First-principles data

cubic SrCaZn2 (Fm-3m)
functional: r2SCAN
Sr 4d projected DOS at the Fermi level (states/eV per Sr atom): 0.91
Ca 3d projected DOS at the Fermi level (states/eV per Ca atom): 0.59
Zn 3d projected DOS at the Fermi level (states/eV per Zn atom): 0.005

orthorhombic Pr2Cu2O5 (Pbam)
functional: r2SCAN+U
Cu–O nearest-neighbor distance: 1.91 Å
Pr–O nearest-neighbor distance: 2.49 Å

orthorhombic RbK4Br5 (Immm)
functional: r2SCAN+rVV10 shifted to the HSE06 gap
refractive index extrapolated to infinite wavelength: 1.61
ε_∞: 2.59
refractive index at 589 nm: 1.63
birefringence in the long-wavelength limit: 0.001
birefringence (λ = 589 nm): 0.001
Abbe number: 39

La4InN (Cmcm)
functional: r2SCAN
real dielectric function ε_1(633 nm): -4.3
absorptive part ε_2 of the complex permittivity for 633 nm light: 19

monoclinic Cs2PaSe3 (C2/m)
functional: HSE06
computed band gap E_g: 2.58 eV

rhombohedral SnSe (stannous selenide) (R3m)
functional: r2SCAN+rVV10
volume: 27.0 Å3/atom
measured: SnSe (Fm-3m): volume = 27.27 Å³/atom (diffraction)

Ca3MgAl (Pm-3m)
functional: r2SCAN
R(450 nm): 50 %
R(550 nm): 45 %
R(633 nm): 57 %
R(650 nm): 61 %

monoclinic Rb2Hg2PtBr8 (C2/m)
functional: r2SCAN+rVV10
principal EFG component V_zz at the Rb site: -2.36 ×10²¹ V/m²
(V_xx − V_yy)/V_zz at the Rb site: 0.39
Rb quadrupolar coupling constant C_Q (absolute value): 7.61 MHz
frequency of the uppermost Rb NQR line: 3.90 MHz